Computed values

Na6Mg2Al2HfSnO12 (C2)
functional: DFT-r2SCAN
V/N: 10.7 Å3/atom

Ag$_2$ZnSiSe$_4$ (Pc), (032) slab
functional: r²SCAN+rVV10
remark: perhaps lowered by a distortion
specific surface energy: 0.41 J m-2

Ag$_3$NbS$_4$ (Pmn2$_1$)
functional: DFT-r2SCAN
formation enthalpy: -0.55 eV atom⁻¹

YSnGe (Cmcm)
functional: DFT-r2SCAN
V/N: 23.9 Å3/atom

ZrZn$_2$Al (P4/mmm), (221) slab
functional: DFT-r2SCAN
vacuum work function: 4.16 eV

alpha-GeSe (Pnma)
functional: HSE06+D3
formation enthalpy: -0.27 eV atom⁻¹
experiment: formation enthalpy = -50.3 kJ/mol (298.15 K)

Mg3Zn16AlO(OH)20F19 (P1)
functional: DFT-r2SCAN
formation enthalpy: -1.96 eV atom⁻¹

Pb$_{12}$O$_{17}$ (P2/m)
functional: DFT-r2SCAN
V/N: 17.6 Å3/atom

ScHf3Co2 (Fd-3m)
functional: DFT-r2SCAN
net magnetization: 0.00 μB/atom

EuBO3 (P21/m)
functional: DFT-r2SCAN
V/N: 11.8 Å3/atom
experiment: EuBO3 (P-1): volume = 11.64 Å³/atom (diffraction)

Fe$_9$Ni$_{16}$Hg$_4$Bi (P4/mmm)
functional: DFT-r2SCAN
mass density: 9.69 g/cm³
decomposition energy (negative if stable): 263 meV atom⁻¹
E$_{coh}$: 3.85 eV atom⁻¹
electronic density of states at the Fermi level N(E$_F$): 0.67 per eV per atom

Na2Si4O9 (P63/m)
functional: r²SCAN+rVV10
net magnetization: 0.00 μB/atom

Sc$_2$Pt$_3$Bi (P4/mmm)
functional: DFT-r2SCAN
formation enthalpy: -0.97 eV atom⁻¹

Mg$_5$Te$_4$S (I$\bar{4}$m2)
functional: DFT-HSE06
computed bandgap: 3.06 eV

BaHgO$_2$ (R$\bar{3}$m)
functional: DFT-r2SCAN
bulk elastic modulus: 52 GPa

α-Li$_2$O
functional: DFT-r2SCAN
mass density: 2.08 g/cm³
decomposition energy (negative if stable): -734 meV atom⁻¹
E$_{coh}$: 3.98 eV atom⁻¹
experiment: density = 2.02 g/cm³ (cubic, 298 K), cohesive energy = 279.5 kcal/mol, or 4.04 eV per atom (antifluorite)

Al$_3$RhS$_6$ (R3)
functional: DFT-r2SCAN
mass density: 3.66 g/cm³
decomposition energy (negative if stable): 49 meV atom⁻¹
E$_{coh}$: 4.43 eV atom⁻¹

Th$_3$Pt$_3$Sb$_4$ (I$\bar{4}$3d)
functional: DFT-r2SCAN
r2SCAN electronic dielectric constant: 21.95

Ti$_7$Mo$_2$C$_6$Sb$_2$ (C2/m)
functional: DFT-r2SCAN
net magnetization: 0.00 μB/atom

AgPdF$_4$ (C2/m), (11$\bar{1}$) slab
functional: DFT-r2SCAN
specific surface energy: 0.40 J m-2

Cd$_3$SiO$_5$ (P4/nmm)
functional: G0W0 with spin-orbit coupling
computed bandgap: 2.85 eV

La$_2$MnO$_4$ (P4$_2$/ncm), (100) slab
functional: DFT-r2SCAN
remark: on (100), next to Mn and O
r2SCAN activation energy for H$_2$ dissociation from the gas phase: 0.42 eV

BaSr$_2$As$_2$S$_6$ (Cc), (010) slab, against: CdTe
functional: r²SCAN+rVV10
semilocal ionization energy: 4.89 eV
electron affinity (semilocal DFT): 2.48 eV

TaO (C2/m)
functional: DFT-r2SCAN
mass density: 13.78 g/cm³
decomposition energy (negative if stable): 259 meV atom⁻¹
E$_{coh}$: 7.33 eV atom⁻¹
electronic density of states at the Fermi level N(E$_F$): 0.12 per eV per atom

Al$_2$Ti$_3$N$_4$ (P$\bar{3}$m1), (01$\bar{1}$3) slab
functional: the study of adsorption in HSE06 (starting from r²SCAN's structures)
E$_{ads}$(Cl) from HSE06: -1.90 eV
adsorption energy E$_{ads}$ of OH calculated with the HSE06 hybrid functional: -1.32 eV
HSE06 adsorption energy difference E$_{ads}$(Cl) − E$_{ads}$(OH): -0.58 eV

Tl2Pb2O3 (R-3m)
functional: DFT-HSE06
isolated monolayer bandgap (HSE06): 0.65 eV

Li8Ba3Ca3Si4N12 (P2)
functional: r²SCAN+rVV10
V/N: 12.1 Å3/atom

BaSc$_{12}$S$_{14}$ (P4/mmm)
functional: DFT-r2SCAN
V/N: 19.5 Å3/atom

LaTaO$_4$ (P2/c)
functional: r²SCAN0
computed direct band gap: 6.97 eV
computed E$_g$ (with SOC): 6.68 eV
mass density: 7.79 g/cm³
decomposition energy (negative if stable): -55 meV atom⁻¹

Ti$_{17}$Ta$_3$PtAu$_{11}$C$_{16}$ (P$\bar{3}$m1)
functional: DFT-r2SCAN
shear modulus of elasticity: 97 GPa
Young's modulus (Y): 252 GPa

Rh$_4$GeB (Pnma), (102) slab
functional: DFT-r2SCAN
specific surface energy: 1.80 J m-2

Ti$_4$N$_5$ (P$\bar{1}$)
functional: DFT-r2SCAN
V/N: 10.2 Å3/atom